Computed values

- (11-20)-oriented CoNi$_2$Si$_6$ surface [No. 164], 5.6 Å thin film: GGA-PBEsol WF 5.0 eV
- Ba$_4$TiSn$_3$O$_{12}$ [No. 229]: MACE-MPA-0 (machine-learned potential) compression modulus 139 GPa
- ordered W$_{0.75}$Mo$_{0.25}$S$_{0.5}$Se$_{1.5}$ [No. 156]: PBE+D3(BJ) a-axis lattice constant 3.245 Å, cell parameter along the c axis 25.20 Å
- (010)-oriented MgCd$_2$Te$_3$ surface [No. 44], 20.6 Å thin film: HSE06@PBE electron affinity χ 3.7 eV
- Pd2SiGe [Pmc21]: PET-MAD-S 1.6 (machine-learned potential) ΔH$_f$ -0.4 eV/atom
- Rb2SnI6 [Fm-3m]: BLYP volume per atom 52 A^3/atom [measured: volume = 43.36 Å³/atom (diffraction)]
- Ta2NbC3 [I4/mmm], (001) surface, 6.7 Å film: GGA-PBEsol WF 3.6 eV
- ordered Ta$_{0.4}$Nb$_{0.6}$P [No. 187], neutral V$_\text{P}$ center (site 3 of 3), 30-site supercell, all Δμ = 0 relative to the elemental phases: AM05 (remark: doubtful: it includes the strain energy of another functional's geometry) E$_{form}$ 4.2 eV
- Ba$_3$HfTi$_2$O$_9$ [No. 35], P$_\text{O}$ center (next to 2 Hf), site fraction 1/18: SevenNet-l3i5 (machine-learned potential) substitution energy 6.7 eV
- InGaAlAs$_3$ [No. 156]: PBE+D3(BJ) (remark: doubtful: the gap is so narrow that the bands may be inverted) effective mass of electrons 0.03 m_e
- (100)-oriented ordered Ge$_{0.5}$Si$_{0.5}$O$_2$ surface [No. 65], 15.3 Å thin film: RPBE ionization energy 7.8 eV
- HfTiN2 [P4/mmm], (110) surface, 4.4 Å film: GGA-PBEsol mean nearest-neighbour distance 2.111 Å, film thickness t from the outermost nuclear positions 2.311 Å, closest atom–atom distance 2.088 Å
- RuFeBr$_6$ [No. 146], 2D sheet, 1-layer slab: rev-vdW-DF2 (remark: doubtful) ΔH$_f$ -0.5 eV/atom
- HfZrTi6O16 [P1]: GFN1-xTB (tight binding) (remark: doubtful) effective mass of electrons 3.93 m_e
- Au$_3$AgIn [No. 156], neutral V$_\text{Au}$ center (next to 2 Ag, 6 Au and 3 In), supercell of 30 atoms: GGA-PBEsol (remark: doubtful) density of electronic states g(E) within roughly 0.4 eV on either side of the Fermi level 0.306 states/eV per atom
- (110)-oriented thortveitite-type magnesium pyroarsenate surface, 15.3 Å thin film: revTPSS electron affinity χ 3.9 eV
- monoclinic ZrO2 [P21/c], (001) surface, 7.8 Å film: HSE06@PBE electron affinity χ 2.6 eV [measured: ZrO2 (phase not stated): electron affinity = 2.5 eV]
- Ru$_5$Rh [No. 12]: GGA-PBE density of electronic states g(E) within roughly 0.2 eV on either side of the Fermi level 1.035 states/eV per atom
- alpha-quartz GeO2 [P3121]: HSE computed band gap 4.9 eV [measured: band gap = 6.6 eV (hexagonal, quartz type)]
- RuO$_2$ (ruthenium oxide) [No. 136], Cl$_\text{O}$ center, x_Cl = 6.25%: GGA-PBEsol (remark: doubtful: the average over energy may be far from the value at the Fermi level itself, and can even change the other way) density of electronic states g(E) within roughly 0.4 eV on either side of the Fermi level 0.628 states/eV per atom
- 2H-TaS2 [P63/mmc], sheet, 5 layers: LDA WF 6.2 eV [measured: TaS2 (P63/mmc): work function = 5.6 eV]
- (001)-oriented C38-type manganese aluminum germanide surface, 5.8 Å thin film: GGA-PBEsol mean nearest-neighbour distance 2.603 Å, film thickness t from the outermost nuclear positions 3.666 Å, closest atom–atom distance 2.573 Å
- ordered Sn$_{0.5}$Ge$_{0.5}$TiO$_4$ [No. 143]: rigid-ion Morse (force field) (remark: doubtful: the cell and its end members may not have kept one structure) E$_{mix}$ (ref. GeTiO$_4$ and SnTiO$_4$, both P312) 12.97 meV atom⁻¹
- ZrSnSe$_4$ [No. 10], I$_\text{Se}$ center (next to 2 Sn and 1 Zr), site fraction 1/16: LDA density of electronic states g(E) within roughly 0.4 eV on either side of the Fermi level 0.243 states/eV per atom